Within r²SCAN+rVV10, monoclinic Ca5MgP4 (P2_1/m, No. 11) is found to have a density of 2.38 g/cm³ and a cohesive energy of 3.99 eV/atom. rhombohedral NaInS2 (R-3m, No. 166) was studied in hybrid DFT (HSE06), where its calculated least direct gap equals 3.02 eV. orthorhombic Ca3GaN3 (Imm2, No. 44) was studied in DFT (r2SCAN), where its electronic permittivity equals 5.61, its lowest optical vibration at Γ equals 148 cm⁻¹, its highest vibration at Γ, with the longitudinal shift equals 648 cm⁻¹ and its mean frequency of the polar vibrations equals 270 cm⁻¹. Within a learned potential, which relaxed it where DFT didn't, La2PdO2 (I4/mmm) is found to have a volume, as a learned potential alone relaxes it of 20.24 Å³ per atom, a formation energy, as a learned potential alone relaxes it of -2.675 eV per atom and an energy above rivals, as a learned potential alone relaxes it of 111 meV per atom. Within hybrid DFT (HSE06), orthorhombic LiHCl2 (Pmn2_1, No. 31) is found to have an energy of formation of -1.23 eV/atom. orthorhombic PdAsH (Imma, No. 74) was studied in DFT (r2SCAN), where its energy of formation equals -0.08 eV/atom. hexagonal Pa2CuSi3 (P-6m2, No. 187) was studied in DFT (r2SCAN), where its density equals 9.19 g/cm³, its cohesive energy equals 5.64 eV/atom and its states at Fermi level equals 0.91 per eV per atom. Within DFT (r2SCAN), T2-MgAl2C2 is found to have a density of 2.98 g/cm³, an energy above competing phases of -35 meV/atom and a cohesive energy of 5.01 eV/atom. In experiments on KNbO3 (P4mm), the volume is 12.98 Å³/atom (diffraction). monoclinic KNbO3 (C2/m, No. 12) was studied in DFT (r2SCAN), where its volume equals 15.8 Å³/atom. orthorhombic Ca4BeSi2N6 (Fddd, No. 70) was studied in DFT (r2SCAN), where its net moment equals 0.00 μB/atom. AlTiO3I (R-3) was studied in an independent-particle absorption spectrum (r²SCAN, shifted to G0W0's gap), where its Abbe number equals 21.0, its spread of the onset of absorption between polarisations equals 0.01 eV, its limiting solar efficiency of a film 500 nm thick equals 1.4 %, its absorption coefficient at 315 nm equals 7.89 per μm, its birefringence at 315 nm equals 0.164 and its refractive index at 315 nm equals 1.87. Rb2TiSe3 (Cmcm) was studied in r²SCAN+rVV10, where its lowest optical vibration equals 37 cm⁻¹, its highest vibration at Γ, with the longitudinal shift equals 374 cm⁻¹ and its total width of the hyperbolic ranges equals 162 cm⁻¹. Within DFT (r2SCAN), cubic Rb2Ba2O3 (I2_13, No. 199) is found to have a calculated least direct gap of 3.08 eV. Within DFT (r2SCAN), rhombohedral Mg3Ag12Hg3Ga2 (R32, No. 155) is found to have an energy of formation of -0.05 eV/atom. Within DFT-PBEsol, monoclinic Ni2SiP3 (P2_1, No. 4) (wavelength: 633, thickness: 10) is found to have a least plasma energy over polarisations of 2.84 eV, a ratio of the second-greatest to the greatest of the three principal plasma energies of 0.95, a reflectance at 633 nm of 54 %, a plasmonic quality −ε1/ε2 at 633 nm of 0.00, a lightness L* of 81 and a redness a* of -3. orthorhombic NaMgVO4 (Cmcm, No. 63) (temperature: 300) was studied in DFT (r2SCAN), where its lattice thermal conductivity in its best direction at 300 K by the Boltzmann equation in r2SCAN equals 3.31 W/(m K), its mean lattice thermal conductivity with one isotope of each element at 300 K by the Boltzmann equation in r2SCAN equals 2.94 W/(m K), its share of the heat-carrying phonons' scattering that is by four-phonon collisions at 300 K by the Boltzmann equation in r2SCAN equals 19 %, its free path beyond which half of the heat is carried at 300 K by the Boltzmann equation in r2SCAN equals 4.1 nm, its lattice thermal conductivity along a at 300 K by the Boltzmann equation in r2SCAN equals 2.86 W/(m K) and its lattice thermal conductivity along b at 300 K by the Boltzmann equation in r2SCAN equals 2.62 W/(m K). BeSiF6 (Imm2) was studied in DFT (r2SCAN), where its energy of formation equals -3.33 eV/atom. Li3Pb2 (I4/mmm) was studied in DFT (r2SCAN), where its volume equals 21.1 Å³/atom. Within r²SCAN+rVV10, for the best-conducting or the mean polarisation, NaLiBi2 (Fm-3m) is found to have an energy of the lowest plasmon for the best-conducting or the mean polarisation of 4.04 eV. ZrNb6 (I4/mmm) was studied in DFT (r2SCAN), where its energy of formation equals 0.04 eV/atom. Within DFT (r2SCAN), hexagonal ZrBe2H (P-6m2, No. 187) is found to have a volume of 10.2 Å³/atom. hexagonal SrBrCl (P-62m, No. 189) was studied in PET-OMAD, where its rise of pressure for each kelvin at fixed volume and 300 K by a learned potential equals 3.17 MPa/K. Within DFT-PBEsol, orthorhombic Ir3Pd3Pt4H2 (Pmm2, No. 25) is found to have a net moment of 0.00 μB/atom. Within r²SCAN+rVV10, orthorhombic SbSeI (Pnma, No. 62) is found to have a hole mass in the heaviest direction of 1.57 mₑ, a holes' distance to the next band at their edge of 0.09 eV, an electrons' least distance to the next band, among the states near their edge of 0.00 eV, a holes' least distance to the next band, among the states near their edge of 0.00 eV and a mean mass of the heavier carrier of 1.21 mₑ. Within DFT (r2SCAN), rhombohedral Tl3Se2 (R-3m, No. 166) is found to have a net moment of 0.00 μB/atom. Within DFT (r2SCAN), rhombohedral KLi2ThP2 (R-3m, No. 166) is found to have a net moment of 0.00 μB/atom. hexagonal Pt2HgBi (P-6m2, No. 187) was studied in DFT (r2SCAN), where its product of λ and the phonons' mean square energy equals 36 meV² and its logarithmic mean energy of the phonons that couple in r2SCAN equals 7.9 meV. tetragonal LiBaAuBiP (P4/nmm, No. 129) was studied in DFT-PBEsol, where its phonon-limited resistivity at 300 K along the best direction equals 20.19 μΩ cm, its ratio of the highest to the lowest resistivity by direction equals 21.52, its phonon-limited resistivity at 77 K by Ziman's formula equals 6.66 μΩ cm, its rise of the phonon-limited resistivity with temperature at 300 K equals 0.34 % per K, its Drude lifetime of the electrons at 300 K equals 11.0 fs and its plasma energy in PBEsol equals 3.88 eV. ScBeZn (Imma) was studied in isotropic Eliashberg theory in PBEsol, where its superconducting temperature by isotropic Eliashberg theory equals 1.8 K. In experiments on Bi4Te3 (R-3m), the density is 8.45 g/cm³ (pilsenite). Within r²SCAN+rVV10, pilsenite (Bi4Te3) (R-3m, No. 166) is found to have a density of 8.35 g/cm³, an energy above competing phases of -8 meV/atom, a cohesive energy of 2.73 eV/atom and a states at Fermi level of 0.02 per eV per atom. Within DFT (r2SCAN), orthorhombic Ca6Y2NiGe (Amm2, No. 38) is found to have a largest atomic moment of 0.06 μB, a magnetisation of 0.03 T and a size of the spin polarisation at Fermi level of 12 %. Within perturbation theory (r²SCAN), tetragonal AgI (P4/nmm) is found to have an electronic permittivity, as AMSET was given it of 5.1.